DFT results

Measurements on ZrSe2 (P-3m1) find a smallest direct gap of 1.61 eV. When ZrSe2 (I-42d) is calculated with DFT-LDA, the theoretical minimum direct band gap is 1.669 eV. We ran GW (G0W0 from PBE) on MgZn7S7Se (P3m1) (on the lattice of CdZn7S7Se) and found that its theoretical minimum direct band gap is 3.022 eV. When tetragonal ThHfI₈ (I4̄m2) is calculated with CAM-B3LYP+SOC, the theoretical minimum direct band gap is 4.649 eV. We ran DD-r2SCANH on orthorhombic Pt₂ZnBaO₆ (Amm2) and found that its theoretical minimum direct band gap is 2.542 eV. When rhombohedral Mg₂BaAs₂O₈ (R3̄) (at 1.5 GPa) is calculated with r2SCAN meta-GGA, the theoretical minimum direct band gap is 4.574 eV. When orthorhombic Pd₃Cs₂Se₄ (Fmmm) is calculated with HISS, the theoretical minimum direct band gap is 2.591 eV. We ran HSE06 hybrid DFT on trigonal LuY₂LaO₆ (P3m1) (-1.5% biaxial strain in the (0001) plane) and found that its theoretical minimum direct band gap is 5.836 eV, its strain energy is 5.711 meV atom⁻¹ and its average in-plane stress (σ_xx + σ_yy)/2 (tensile > 0) is -4.429 GPa. We ran PBEsol+D3(BJ) on monoclinic ZnCaP (C2/m) and found that its theoretical minimum direct band gap is 0.671 eV. We ran evGW0@r2SCAN on RbScGeCl6 (P312) and found that its theoretical minimum direct band gap is 6.495 eV. In experiments on ZnSe (F-43m), the band gap is 2.7 eV (bulk). When zinc(II) selenide (ZnSe) is calculated with vdW-DF3-opt1, the theoretical minimum direct band gap is 1.139 eV. We ran HSE12s on monoclinic Ca₄As₂ClBr (P2/m) and found that its theoretical minimum direct band gap is 2.116 eV and its directionally averaged hole effective mass (harmonic mean) is 0.605 m_0. When SrCa3Te2S2 (Cmmm) (+1.5% biaxial strain in the (001) plane, other dimensions held) is calculated with r2SCANh+SOC, the theoretical minimum direct band gap is 2.681 eV. When trigonal PbKCsF₆ (P312) is calculated with PBEsol+D3, the theoretical minimum direct band gap is 4.003 eV. When hexagonal Ga₃ScO₆ (P6̄m2) is calculated with HSE06 hybrid DFT, the theoretical minimum direct band gap is 3.797 eV. When orthorhombic SnSi₇ (Cmm2) is calculated with SCAN, the theoretical minimum direct band gap is 0.420 eV. When CdI2-type silicon disulfide (P3̄m1) is calculated with HSE06+D3(BJ), the theoretical minimum direct band gap is 2.894 eV. When Mg3HgTe4 (P-43m) is calculated with WC, the theoretical minimum direct band gap is 1.203 eV. In experiments on GaP0.5As0.5 (alloy, F-43m), the smallest direct gap is 2.04 eV (polycrystal, 1e+17 carriers per cm³, 300 K, electroreflectance). We ran r2SCANh on Ga2PAs (P3m1) (-0.5% biaxial strain in the (0001) plane) and found that its theoretical minimum direct band gap is 1.867 eV. When Na4Au2PAs (Amm2) is calculated with GW (G0W0 from r2SCAN), the theoretical minimum direct band gap is 0.785 eV. We ran mBJ on AgZnAsS4 (I-4) and found that its theoretical minimum direct band gap is 2.368 eV. We ran HSE06 hybrid DFT on trigonal Ge₂SnS₂Te (P3m1) and found that its theoretical minimum direct band gap is 0.734 eV. When Li5CuO4 (C2/m) (-1% biaxial strain in the (100) plane) is calculated with sX-LDA, the theoretical minimum direct band gap is 3.366 eV. When monoclinic SrGeAs₂O₈ (C2/m) (on the lattice of SrGeP2O8) is calculated with HSE06 hybrid DFT, the theoretical minimum direct band gap is 5.388 eV. Experiment gives Bi2OS2 (P4/nmm) an optical gap of 0.99 eV (from a Tauc plot that assumes a direct transition, at an unstated temperature, by diffuse reflectance, on a powder). We ran DSH+SOC on Bi2OS2 (P4/nmm) (+3% biaxial strain in the (001) plane) and found that its theoretical minimum direct band gap is 0.730 eV. We ran HISS on tetragonal AlKSiO₄ (I4̄) (+2.4% biaxial strain in the (110) plane) and found that its theoretical minimum direct band gap is 7.156 eV. When NaO2Cl (C2/c) is calculated with GGA-PBEsol, the theoretical minimum direct band gap is 2.380 eV. When monoclinic sulfurous dichloride (SOCl₂) (P2₁/m) (at 4 GPa) is calculated with HSE06+D3(BJ), the theoretical minimum direct band gap is 4.718 eV. We ran HSE06 hybrid DFT on rhombohedral B₂AsSb (R3m) (+0.8% biaxial strain in the (0001) plane) and found that its theoretical minimum direct band gap is 1.978 eV. We ran HSE06 hybrid DFT on Ba2H3Br (P-3m1) (+3% shear strain between [11-20] and [1-100]) and found that its theoretical minimum direct band gap is 3.426 eV. We ran r2SCAN meta-GGA on pyrochlore lutetium titanate (+1% biaxial strain in the (001) plane, other dimensions held) and found that its theoretical minimum direct band gap is 3.066 eV. We ran DFT-LDA on rhombohedral ZrCaN₂ (R3̄m) (at 4.5 GPa) and found that its theoretical minimum direct band gap is 0.980 eV. We ran HSE06 hybrid DFT on tetragonal Ga₅As₄Sb (I4̄m2) and found that its theoretical minimum direct band gap is 0.919 eV and its directionally averaged hole effective mass (harmonic mean) is 0.122 m_0.